Calculated properties

PtTiS4(110) surface (space group P4_122); r2SCAN+rVV10; valence band maximum below the vacuum level 5.93 eV
Ca4Bi4WO13 (space group P4/m); r2SCAN+rVV10; bulk modulus B0 42 GPa
Fe7Co(310) surface (space group Im-3m); r2SCAN meta-GGA; surface energy σ 2.59 J m⁻²
Na2Ba9Sn3O4 (space group Cmmm); r2SCAN+rVV10; density ρ 5.18 g/cm3; energy relative to competing phases 40 meV/atom; cohesive energy (E_coh) 4.07 eV/atom; D(EF) 0.07 per eV per atom
germanium dioxide (space group Pbcn); r2SCAN meta-GGA; mean atomic volume 9.3 A^3/atom [experimental value: GeO2 (P42/mnm): volume 9.22 Å³/atom (diffraction)]
Y3TcO7 (space group C2221); r2SCAN meta-GGA; density ρ 5.48 g/cm3; energy relative to competing phases 11 meV/atom; cohesive energy (E_coh) 6.68 eV/atom
KZr2V3O12 (space group R-3c); r2SCAN meta-GGA; mean atomic volume 17.0 A^3/atom
Rh2Sn3S3 (space group R-3); r2SCAN+rVV10; formation energy -0.66 eV/atom
Na17CaMg18RhBi17 (space group P4mm); r2SCAN+rVV10 (remark: the magnetic order is undecided); magnetic moment 0.02 μB/atom
Sr2Fe4GeAs3 (space group Pmn2_1); r2SCAN meta-GGA; mean atomic volume 19.9 A^3/atom
CaMnAlO4 (space group Pnma); HSE06 hybrid DFT; calculated Eg (direct) 2.57 eV
KSc(CO3)2 (space group R-3c); r2SCAN meta-GGA; formation energy -2.27 eV/atom
TbZr2Te4(001) surface (space group C2/m); PET-MAD, on structures that it relaxed and DFT didn't (remark: on (001), N next to Tb, H to Tb and Te); Ea(NH3(g) dissociative adsorption, MLIP//MLIP) 0.01 eV; dissociation barrier of adsorbed NH3 (MLIP, on MLIP-relaxed structures) 1.32 eV; transition-state energy for NH3 dissociation (MLIP energies and geometries) 0.01 eV
TaMnFeSi(331) surface (space group F-43m), no spin; r2SCAN meta-GGA (remark: may be polar); surface energy σ 3.31 J m⁻²
Pd6S (space group P-3m1); a learned potential, on slabs that it relaxed and DFT didn't; weighted surface energy ⟨γ⟩ from the Wulff construction (slabs optimised with an ML potential, not with DFT) 1.16 J m⁻²; fractional contribution of the dominant facet family to the Wulff surface area, using MLFF-relaxed rather than DFT-relaxed slabs 32 %; Wulff shape flatness (MLIP-relaxed slabs, no DFT relaxation) 1.55; elongation of the equilibrium crystal shape from slabs relaxed with a machine-learned potential rather than DFT 1; ECS sphericity from MLFF-relaxed slabs without DFT relaxation 0.91
NaLiNd7Al3O16 (space group Cm); r2SCAN meta-GGA; bulk modulus B0 154 GPa
Sc3Hf7C9 (space group R-3m); r2SCAN meta-GGA; bulk modulus B0 197 GPa
AuZnGa (space group F-43m), H in an interstitial position; r2SCAN meta-GGA (remark: sensitive to the k-mesh); binding energy of a single interstitial H atom -0.67 eV
NiMnF8(001) surface (space group P-42_1m); HSE06, as a correction to r2SCAN+rVV10; ionisation energy calculated with HSE06 11.97 eV; HSE06 electron affinity of the most stable surface 8.84 eV
CoNiSi4 (space group P4/mmm); r2SCAN meta-GGA; rigidity modulus 88 GPa; elastic modulus 228 GPa
YTi7N8 (space group Fm-3m); r2SCAN meta-GGA; mean atomic volume 10.1 A^3/atom
Cu2Ni2TeO6 (space group C2/m); r2SCAN+U; magnetic moment 0.00 μB/atom
GdBiTaV5O18 (space group P1); HSE06 hybrid DFT; calculated electronic band gap 3.86 eV
Ni3Ge2Si (space group P21/c), (100) surface; RPBE (remark: on (100), next to Ge and Ni); RPBE energy of H2 fragments coadsorbed on neighboring sites 0.67 eV
CaMg4Se5 (space group I4/m); HSE06 with spin-orbit coupling; calculated electronic band gap 2.83 eV
ordered BaGe2.5Si1.5O9 (space group P-6); HSE06 hybrid DFT; calculated Eg (direct) 5.48 eV
orthorhombic palladium disulfide, H in an interstitial position; r2SCAN+rVV10, against HSE06's band edges; donor transition level below the conduction band minimum 0.47 eV; acceptor ionization energy 0.39 eV; deepest defect level measured from the nearest band edge 0.39 eV; defect formation energy of the +1 hydrogen interstitial at the valence band edge with respect to gaseous H2 1.06 eV
Ti4Ta2Sn3C4(0001) surface (space group P-6m2); r2SCAN meta-GGA; work function φ 5.04 eV
GeV16S24 (space group P-1); r2SCAN meta-GGA; formation energy -1.19 eV/atom
Ni8CrNb15O48 (space group P1); r2SCAN+U; mean atomic volume 11.1 A^3/atom
CdBeSe2 (space group I-42d); r2SCAN+rVV10; mean atomic volume 21.9 A^3/atom
ZnScGaTiO6 (space group P-1); DD-RSH-CAM with spin-orbit coupling; calculated DD-RSH-CAM minimum direct gap minus fundamental gap 0.02 eV